Calculated properties

[MS2] MgAl [R-3m, rhombohedral], +1% uniaxial strain along [1-100]: density of states within about 0.2 eV of the Fermi level = 0.414 states/eV per atom, mean Fermi velocity = 11.49 10⁵ m/s
[r²SCAN] CaPb2 [P63/mmc], -3% biaxial strain in the (0001) plane: density of states within about 0.2 eV of the Fermi level = 0.378 states/eV per atom, energy relative to the unstrained cell = 16.48 meV/atom, mean in-plane stress, positive in tension = -1.099 GPa
[vdW-DF2] Mo4S5Se3 [Cm, monoclinic]: computed smallest direct gap = 1.077 eV
[SCAN] FeMoPBi [P3m1], +3.38% shear strain between [0001] and [1-100]: density of states at the Fermi level = 0.673 states/eV per atom, mean Fermi velocity = 2.977 10⁵ m/s, spin polarisation near the Fermi level = -52.59 %, largest spin moment on one atom = 1.886 μB
[r²SCAN] titanium disilicide (TiSi2) [Fm-3m, cubic]: density of states within about 0.2 eV of the Fermi level = 0.701 states/eV per atom, mean Fermi velocity = 5.151 10⁵ m/s, spin polarisation near the Fermi level = 29.35 %, largest spin moment on one atom = 0.473 μB
[MACE-MPA-0 (machine-learned potential)] RuCoAl2 [I4mm]: transverse speed of sound in a polycrystal = 4.107 km/s, elastic Debye temperature = 581.7 K
[rVV10] Zr2SSe2Te [P3m1, trigonal]: volume = 27 Å³ per atom
[PW91] SrAl2B2O7 [R32, rhombohedral]: mean electron mass = 0.54 electron masses
[GGA-PBEsol] NbCr2MoN4 [Pmm2, orthorhombic] (remark: doubtful: the average over energy may be far from the value at the Fermi level itself, and can even change the other way): density of states within about 0.2 eV of the Fermi level = 0.488 states/eV per atom
[r²SCAN] Ga2SbPAs2 [I-4m2, tetragonal]: density of states within about 0.2 eV of the Fermi level = 0.380 states/eV per atom
[GGA-PBEsol] TaNbO5 [Imma, orthorhombic] (remark: doubtful: it includes the strain energy of another functional's geometry): energy of formation = -2.8 eV per atom
[GGA-PBEsol] zinc germanium nitride (ZnGeN2) [R3m, rhombohedral], +1.6% biaxial strain in the (0001) plane: volume = 12 Å³ per atom [expt.: unstrained ZnGeN2 (Pna21): volume 11.40 Å³/atom (diffraction)]
[revTPSS] gamma-Ge3N4 [Fd-3m] (remark: doubtful: it includes the strain energy of another functional's geometry): energy of formation = 0.0 eV per atom [expt.: Ge3N4 (phase not stated): formation enthalpy -15.1 kcal/mol, or -0.0935 eV/atom (298 K)]
[SevenNet-0 (machine-learned potential)] ZnIn6SiN8 [P3m1, trigonal] (remark: without LO-TO splitting): top optical phonon = 678 cm⁻¹
[rev-vdW-DF2] Ta5TiC6 [Pmmm] (remark: doubtful: it includes the strain energy of another functional's geometry): energy of formation = -0.8 eV per atom
[r²SCAN] PbAl2SnO6 [I-42m]: volume = 11 Å³ per atom
[GGA-PBEsol] GeSi3 [R3m, rhombohedral], -2% biaxial strain in the (0001) plane: computed smallest direct gap = 1.309 eV
[PBE+U] Rb3Co2F9 [P63/mmc]: largest spin moment on one atom = 3.230 μB
[PBE+D3(BJ)] WMoS2Se2 [Pm], +2% biaxial strain in the (001) plane, other dimensions held: computed smallest direct gap = 1.181 eV [expt.: WMoS2Se2 (alloy, P63/mmc): optical gap 1.74 eV (nanostructure, UV-Vis absorbance)]
[HSE06@PBE] K2TaNbO6 [P4/mmm], +1.5% shear strain between [110] and [001]: computed smallest direct gap = 3.850 eV
[r²SCAN] Sn2HfTiO6 [P4/mmm, tetragonal]: computed band gap = 1.4 eV
[optB86b-vdW] chromium triiodide (CrI3) [R-3, rhombohedral]: largest spin moment on one atom = 3.088 μB [expt.: ordered moment 3 μB (for Cr, 4 K, neutron powder diffraction)]
[GGA-PBE] ErMnGe [Pnma]: volume = 19 Å³ per atom [expt.: volume 19.19 Å³/atom (diffraction)]
[PBE+U] BaMnP2O8 [P-3m1]: computed gap between filled and empty bands at the mesh's k-points, which can be wider than the band gap (0 if under 0.1 eV) = 0.99 eV
[WC] KIn2CP [P4mm, tetragonal] (remark: doubtful): density of states within about 0.2 eV of the Fermi level = 0.180 states/eV per atom
[GGA-PBEsol] HgZn3S4 [P3m1, trigonal], +2% biaxial strain in the (10-10) plane, other dimensions held: energy relative to the unstrained cell = 7.913 meV/atom, mean in-plane stress, positive in tension = 3.139 GPa
[GGA-PBEsol] GdCuSn [P63mc, hexagonal], +1% uniaxial strain along [1-100]: largest spin moment on one atom = 7.173 μB [expt.: unstrained GdCuSn (P63mc): ordered moment 6 μB (polycrystal, for Gd, 4 K, neutron powder diffraction)]
[PET-MAD-S 1.6 (machine-learned potential)] GaBAs2 [R3m, rhombohedral] (remark: without LO-TO splitting): top optical phonon = 634 cm⁻¹
[GGA-PBE] CuAu-I-type MnPd, +1.8% shear strain between [100] and [001]: mean distance to the nearest neighbour = 2.700 Å, shortest distance from Mn to its first shell of neighbours = 2.700 Å, longest distance from Mn to its first shell of neighbours = 2.842 Å
[PBEsol+SOC] C16 Zr2Rh, -2.25% biaxial strain in the (001) plane, other dimensions held: density of states within about 0.2 eV of the Fermi level = 1.282 states/eV per atom
[MACE-MPA-0 (machine-learned potential)] RuFeNiSi6 [Imm2, orthorhombic]: shear modulus (Hill average) = 43.96 GPa, Young's modulus (Hill average) = 120.5 GPa
[PET-OMAD-S (machine-learned potential)] Mo2GeSi3 [Aem2, orthorhombic]: volume = 14 Å³ per atom